| Formula | Symmetry | Case | Functional | Remark | Result | measured |
|---|---|---|---|---|---|---|
| hexagonal ZrLu | P-6m2, hexagonal | (1,1) superlattice | DFT (PBE) | - | volume 26 Å³/atom | - |
| zinc-blende AlAs | F-43m | - | DFT-LDA | - | formation energy -0.5 eV/atom | formation enthalpy -29 kcal/mol |
| ferroelectric NbLiO3 | - | - | HSE06@PBE | - | calculated band gap 5.5 eV | optical gap 3.78 eV (ferroelectric, direct, optical absorption) |
| hexagonal SnBiPtPd | P-6m2, hexagonal | (2,2) superlattice | PET-OMAD-S (machine-learned potential) | - | bulk modulus 113 GPa | - |
| monoclinic PbSiSnGe | Pm, monoclinic | (2,2) superlattice | TPSS | - | calculated band gap 0.0 eV | - |
| CdCl2 | - | atomically thin sheet, double layer, interlayer rotation 180°, Cl–Cl eclipsed across the interface | PBE+D3(BJ) | - | ionization potential 8.0 eV | - |
| orthorhombic BiLiCs2 | Cmcm, orthorhombic | - | MS2 | doubtful: it includes the strain energy of another functional's geometry | formation energy -0.4 eV/atom | - |
| hexagonal In | P63/mmc, hexagonal | - | DFT (PBEsol) | - | volume 25 Å³/atom | In (I4/mmm): volume 26.14 Å³/atom (diffraction) |
| orthorhombic WGeSi | Cmmm, orthorhombic | - | PBEsol+SOC | - | density of states within about 0.4 eV of the Fermi level 0.200 states/eV per atom | - |
| orthorhombic PbSnSi4Ge6 | Pmm2, orthorhombic | (2,2) superlattice | DFT (PBEsol) | - | density 5.077 g/cm³; mean distance to the nearest neighbour 2.441 Å; lattice constant a 4.059 Å; lattice constant b 12.23 Å; lattice constant c 11.52 Å; mean distance from Sn to its 4 nearest neighbours 2.626 Å | - |
| monoclinic ZrHf2CBN | Pm, monoclinic | (1,1) superlattice | DFT (PBEsol) | - | volume 13 Å³/atom | - |
| monoclinic SnZrO4 | P21/c, monoclinic | - | HSE06@PBE | - | calculated band gap 4.4 eV | - |
| cubic WMnSr2O6 | Fm-3m, cubic | - | HSEsol | - | magnetic moment 0.5 μB/atom | - |
| InTe | - | atomically thin sheet, double layer, interlayer rotation 180°, Te–Te eclipsed across the interface | PBE+D3(BJ) | - | lattice constant a 4.291 Å; mean distance to the nearest neighbour 2.815 Å; height between the outermost atoms 15.23 Å; spacing of the two layers' centres 9.634 Å | - |
| SnS2 | - | sheet | PBE+D3(BJ) | - | lattice constant a 3.658 Å; mean distance to the nearest neighbour 2.581 Å; height between the outermost atoms 2.967 Å | - |
| FeNiB2 | Pmc21 | 1 + 1 superlattice | AM05 | - | calculated band gap 0.0 eV | - |